Q: What does N12-SX give for MoSrF6 [P312, no. 149] (+1.6% isotropic strain within the (11-20) plane)?
A: The net magnetization is 0.25 μB per atom.

Q: What does PBEsol+U give for SnMnTl2Te4 [I-42m, no. 121]?
A: The net magnetization is 0.00 μB per atom.

Task: estimate the DFT-LDA result for AlRhNi2 [P4/mmm, no. 123] (fixed Pt2RhAl cell).
Answer: net magnetization 0.13 μB per atom

Task: estimate the GGA-PBEsol result for WSnV2S8 [Pmm2, no. 25].
Answer: net magnetization 0.10 μB per atom

Q: What does HSE give for L12 Pt3V (+2% uniaxial strain parallel to [111]) (remark: doubtful)?
A: The net magnetization is 0.33 μB per atom.
In the lab, unstrained Pt3V (Pm-3m) shows a saturation moment per atom of 0.025 μB (4.2 K, high-field magnetization to 150 kOe).

Q: What does r²SCAN give for FeSb2 [I4/mcm, no. 140]?
A: The net magnetization is 0.88 μB per atom.

Q: What does DFT-LDA give for AgMgCo2Hf8 [I4/mmm, no. 139]?
A: The net magnetization is 0.03 μB per atom.

Q: What does HSE give for SnRh2Cr [I4/mmm, no. 139]?
A: The net magnetization is 0.00 μB per atom.